DFT (PBEsol) gives α-Si3N4 (+0.5% equibiaxial strain in (0001)) (remark: doubtful) a hole mass (harmonic mean over directions) of 1.345 m_e.
PET-MAD-S 1.6+D3(BJ) (machine-learned potential) predicts that ordered RuGe0.25Si0.75 [No. 146] ((11-20) in-plane biaxial strain of +3.6%, no out-of-plane cell relaxation) has an energy relative to the unstrained cell of 38.53 meV/atom and a mean in-plane stress, positive in tension of 12.32 GPa.
PET-MAD-S 1.6+D3(BJ) (machine-learned potential) gives ordered In0.25Ga0.75S [No. 156] (in the InGa3Se4 lattice) (remark: without LO-TO splitting) a highest zone-center phonon frequency of 321 cm⁻¹.
DFT (PBEsol) gives LiZnP [F-43m] (remark: without LO-TO splitting) a highest zone-center phonon frequency of 380 cm⁻¹. Experiment gives LiZnP (F-43m) a highest zone-centre phonon of 363 cm⁻¹ (Raman scattering).
GFN1-xTB (tight binding) predicts that BN [No. 187] (+3% equibiaxial strain in (0001)) (remark: without LO-TO splitting) has a highest zone-center phonon frequency of 1086 cm⁻¹. When unstrained BN (hexagonal, AA' stacking, P63/mmc) is measured, the highest zone-centre phonon is 1367 cm⁻¹ (infrared spectroscopy).
HSE06@PBE gives Si2CO6 [No. 5] (pressurized to 10 GPa) a computed band gap of 8.76 eV.
DFT-LDA predicts that Al3Sb2As [I-4m2] has a mean electron effective mass of 0.14 electron masses.
DFT (PBEsol) gives SnS [No. 62] (-2.4% equibiaxial strain in (010)) an energy relative to the unstrained cell of 5.918 meV/atom and a mean in-plane stress, positive in tension of -1.726 GPa.
DFT (r2SCAN) predicts that Li3PO4 [No. 139] (remark: doubtful: it includes the strain energy of another functional's geometry) has a formation energy of -2.13 eV per atom. In experiments on Li3PO4 (phase not stated), the formation enthalpy is -2095.8 kJ/mol, or -2.7152 eV/atom (298.15 K).
DFT (PBEsol) predicts that LiH [Fm-3m] (+1.6% uniaxial strain along [111]) (remark: without LO-TO splitting) has a highest zone-center phonon frequency of 615 cm⁻¹. In experiments on unstrained LiH (Fm-3m), the highest zone-centre phonon is 592.4 cm⁻¹.
PBE+D3(BJ) predicts that ZrWS2Te2 [No. 6] (+1.6% [010] uniaxial strain) has a longest distance from Zr to its first shell of neighbours of 2.529 Å and a mean transverse strain of -0.347 %.
PET-OMat-S (machine-learned potential) predicts that NiVSi [No. 216] (remark: without LO-TO splitting) has a highest zone-center phonon frequency of 335 cm⁻¹.
DFT (PBEsol) gives ordered ZnSe0.25Te0.75 [No. 6] a lattice constant a of 6.913 Å, a lattice constant b of 4.207 Å, a lattice constant c of 7.279 Å, a density of 5.673 g/cm³, a mean distance to the nearest neighbour of 2.535 Å and a β of the conventional cell of 90.03 °.
PET-OMAD-S (machine-learned potential) predicts that Hf3Zr2C2N3 [R3m] (-0.8% biaxial strain in the (0001) plane) has a volume of 11.8 Å³ per atom.
PBE0@PBE predicts that cubic CsO4Cl [F-43m] (+2.4% biaxial strain in the (001) plane) has a computed band gap of 7.87 eV.
DFT (r2SCAN) gives vacancy-ordered double perovskite Rb2SnCl6 [Fm-3m] (+1.5% uniaxial strain along [110]) a computed smallest direct gap of 3.042 eV. Experimentally, unstrained Rb2SnCl6 (Fm-3m) has an optical gap of 4.42 eV (powder, diffuse reflectance).
optB88-vdW gives RuHfSr2O6 [No. 123] ((110) in-plane biaxial strain of +3%, no out-of-plane cell relaxation) a computed band gap of 0.00 eV.
DFT (r2SCAN) gives LaSi2TaO8 [I-4m2] a computed band gap of 3.36 eV.
GFN1-xTB (tight binding) predicts that AlB3N4 [No. 25] (pressurized to 4.5 GPa) has a computed band gap of 0.47 eV.
PBE+U gives V2SrP2O10 [No. 43] a largest spin moment on one atom of 1.090 μB. In the lab, V2SrP2O10 (Fdd2) shows an ordered moment of 0.9 μB (powder, for V, 1.8 K, saturation magnetization per V).
HSE03 gives VBaS3 [No. 194] a largest spin moment on one atom of 1.276 μB.
PBE+D3(BJ) gives Ag2MnSiO4 [P-3m1] (+4.5% biaxial strain in the (0001) plane) a lattice constant a of 2.887 Å, a lattice constant c of 15.15 Å, a density of 5.509 g/cm³, a mean distance to the nearest neighbour of 2.070 Å, a shortest distance from Si to its first shell of neighbours of 1.875 Å and a longest distance from Si to its first shell of neighbours of 1.875 Å.
GFN1-xTB (tight binding) predicts that ordered W0.5Mo0.5S2 [No. 187] ((0001) in-plane biaxial strain of +2%, no out-of-plane cell relaxation) (remark: doubtful: it relaxed to a cell whose proportions differ from the given one's by over 8%) has an energy relative to the unstrained cell of 9.099 meV/atom and a mean in-plane stress, positive in tension of 4.043 GPa.
DFT-LDA predicts that W3GeSi5 [No. 42] (remark: doubtful) has a density of states within about 0.2 eV of the Fermi level of 0.097 states/eV per atom.